First-principles data

Ni<sub>3</sub>Cu<sub>2</sub>Al<sub>3</sub> (P-1) / r2SCAN+rVV10 / density of states within about 0.4 eV of the Fermi level: 0.425 states/eV per atom
L12 Fe3Ga (Pm-3m) / DFT (LDA) / density of states within about 0.4 eV of the Fermi level: 0.826 states/eV per atom / spin polarisation near the Fermi level: -17.80 % / largest spin moment on one atom: 2.260 μB; vs measured: Fe3Ga (Fm-3m): ordered moment 2.5 μB (for Fe)
Ta<sub>3</sub>NiS<sub>6</sub> (P6<sub>3</sub>22), neutral Ta vacancy (site 1 of 2), 40-atom supercell / DFT-PBEsol / density of states within about 0.4 eV of the Fermi level: 0.478 states/eV per atom / spin polarisation near the Fermi level: -1.50 % / net spin moment of the cell: 2.647 μB / largest spin moment on one atom: 0.761 μB
NbRh (P4/mmm), W substitutional on Nb, 6.25% W doping / TM / density of states within about 0.4 eV of the Fermi level: 0.820 states/eV per atom